| crystal | symmetry | observed | method | remark | result |
|---|---|---|---|---|---|
| tetragonal intermetallic TiTa₂W₃ | P4/mmm | - | r2SCAN | - | bulk modulus B0 235 GPa |
| MnCo4Ga3 | R-3m | - | r2SCAN | - | average Bader volume per Mn atom 10.4 Å3; average Bader volume per Co atom 12.1 Å3; average Bader volume per Ga atom 11.7 Å3 |
| La2Cu4Ga3Si | P-4m2 | - | r2SCAN | - | cell volume per atom 18.0 A^3/atom |
| monoclinic intermetallic Y₄CoBi | P2₁/c | - | r2SCAN | - | magnetic polarization J 0.13 T; spin polarization at EF 40 % |
| trigonal W₂MoTe₂S₄ | P3m1 | - | r2SCAN+rVV10 | - | theoretical lowest direct bandgap 0.48 eV; theoretical fundamental gap including spin–orbit effects 0.00 eV |
| La4Cu2Au5 | P2/m | - | r2SCAN | - | theoretical band gap 0.00 eV |
| tetragonal hafnium diantimonide | P4/nmm | - | r2SCAN | - | theoretical band gap 0.00 eV |
| Ba2CaSe3 | Fddd | - | r2SCAN+rVV10 | - | electron effective mass mn* (density of states) 0.99 mₑ; conduction-band effective DOS at room temperature 2.5e+19 per cm³; E_CB2 − E_CB1 0.00 eV; mh* 0.82 mₑ; hole density-of-states effective mass 1.4 mₑ; NV (300 K) 4.3e+19 per cm³ |
| tetragonal LiMg₆ScO₈ (lithium magnesium scandium oxide) | P4/mmm | - | r2SCAN shifted to the HSE06 gap | - | index of refraction at 589 nm for light polarized perpendicular to the c-axis 1.76; refractive index for 589 nm light polarised parallel to the c-axis 1.75 |
| MnScCl6 | C2 | - | r2SCAN+U+rVV10 | - | VBM offset between the two spin channels 0.90 eV; E_CBM(opposite spin) − E_CBM 2.58 eV |
| Sb4Te2S | R-3m | - | r2SCAN+rVV10 | - | reflectivity for light of wavelength 450 nm 65 %; reflectivity for light of wavelength 550 nm 63 %; reflectivity for light of wavelength 633 nm 59 %; reflectivity for light of wavelength 650 nm 59 % |
| Bi2InTaO7 | Imma | - | r2SCAN | - | bulk modulus B0 163 GPa |
| orthorhombic Ti₃CuO (titanium copper oxide) | Cmcm | - | r2SCAN | - | bulk modulus B0 172 GPa |
| cubic ordered Zr₀.₅Ti₀.₅Ta₀.₅Nb₀.₅ | F4̄3m | - | r2SCAN | - | per-atom electron population of the occupied Nb(4d) states 4.4; occupied Nb 4d band center relative to the Fermi level -1.54 eV |
| tetragonal Rb₂AgMg₂F₇ (rubidium silver magnesium fluoride) | I4/mmm | - | r2SCAN shifted to the HSE06 gap | - | n(0) 1.48; optical permittivity ε_opt 2.19; n(589 nm) 1.49; optical birefringence (λ → ∞) 0.002; Δn at 589 nm 0.002; Abbe coefficient 89 |
| Sr2Zn3InGe4 | P-4m2 | - | r2SCAN | - | unscreened plasma energy of the conduction electrons 4.93 eV; smallest eigenvalue of the unscreened plasma frequency tensor 0.92 eV; ħω of the lowest plasmon 13.03 eV; opaque-surface solar absorptance α_sol 43 %; T_vis of a 10 nm film 18 %; width of the hyperbolic region 0.77 eV |
| triclinic C₈H₈Ag₂N₄O₅S | P1̄ | - | r2SCAN+rVV10 | - | me* (3° from [11̄1]) 3.0 mₑ; effective mass mn* for electrons 20° away from the a axis 22 mₑ |
| Mg14ZnIn | P4/mmm | - | r2SCAN | - | worst-axis resistivity scaling figure of merit ρ0 × λ 10.6 ×10⁻¹⁶ Ω m² |
| Pd8In2Sn | Immm | - | r2SCAN | - | volume-normalized absorption cross section of a small nanosphere in water (400–700 nm) 21 μm²/μm³; volume-normalized absorption cross section of a small nanosphere in water (700–1350 nm) 5.2 μm²/μm³ |
| tetragonal Sr₂RhCu₃Sb₄ (strontium rhodium copper antimonide) | P4̄m2 | - | r2SCAN | - | E_form -0.53 eV atom⁻¹ |
| hexagonal Dy₃CuSnSe₇ (dysprosium copper tin selenide) | P6₃ | - | r2SCAN | - | me* 0.53 mₑ |
| C4H2KN3O | P21/c | - | r2SCAN+rVV10 | - | hole density-of-states effective mass 24 mₑ; NV (300 K) 3e+21 per cm³; E(VB) − E(VB−1) 0.00 eV |
| SrCaMnTiO6 | Pma2 | - | r2SCAN+U | - | NN Mn–O separation 1.87 Å; NN Ti–O separation 1.92 Å; NN Ca–O separation 2.39 Å; NN Sr–O separation 2.48 Å |
| tetragonal intermetallic La₂Ni₂In | P4/mbm | Debye temperature = 226 K (tetragonal Mo2FeB2 type, single crystal, calorimetric, specific heat) | r2SCAN | metallic, and in good metals electrons carry most of the heat | carrier thermal conductivity at room temperature according to the Wiedemann–Franz law 11 W/(m·K); B/G 2.46; longitudinal sound velocity 3.70 km/s; transverse wave speed cT 1.90 km/s; average sound speed v_avg 2.13 km/s; ΘD 224 K; theoretical minimum κL 0.52 W/(m·K) |